First-principles data

* O1-NiO2 (P-3m1), +3% uniaxial strain along [0001]: rVV10 (remark: doubtful: it relaxed to a cell whose proportions differ from the given one's by over 8%) me* 0.79 mₑ
* rhombohedral Ag3AsSe3 (R3c, rhombohedral): DFT (r2SCAN) me* 0.38 mₑ
* rhombohedral HgZnO2 (R-3m, rhombohedral), -2.4% (10-10) biaxial strain: DFT (PBEsol) (remark: doubtful: a label or description may not fit the structure that was computed) me* 0.44 mₑ
* wurtzite ZnTe (P63mc), +2% uniaxial strain along [11-20], other dimensions held: DFT (r2SCAN) me* 0.11 mₑ; vs experimental value: unstrained ZnTe (F-43m): electron mass = 0.13 m_e
* P4S9 (P21/c), +1% uniaxial strain along [100]: rVV10 (remark: doubtful) me* 1.62 mₑ
* tetragonal Cs2TeAt6 (I4/mmm, tetragonal): hybrid DFT (HSE06) me* 0.21 mₑ
* triclinic C9H9NO2 (P-1, triclinic), -1.2% (001) biaxial strain: r²SCAN+D3(BJ) (remark: doubtful) me* 1.43 mₑ
* rhombohedral Hg3Zn4Te7 (R3m, rhombohedral), R3m site ordering, fraction of unlike pairs = 43%: HLE16 me* 0.08 mₑ
* triclinic C8H8ClNO6 (P-1, triclinic), 2 GPa: rVV10 me* 2.22 mₑ
* monoclinic CH3Cl (P2_1/c, monoclinic): HISS+SOC me* 2.42 mₑ
* RbMg4As3 (P4/mmm): hybrid DFT (HSE06) me* 0.36 mₑ
* monoclinic AgSeO3 (P2_1/m, monoclinic): DFT (LDA) (remark: doubtful) me* 2.01 mₑ